α-TiPt, -1% biaxial strain in the (001) plane | MACE-MPA-0 (machine-learned potential) | average volume per atom: 15.5 A^3/atom; vs experimental value: unstrained TiPt (Pm-3m): volume 16.26 Å³/atom (diffraction)
TlInSe2O6F2 (Pm) | HSEsol+SOC | average volume per atom: 15.1 A^3/atom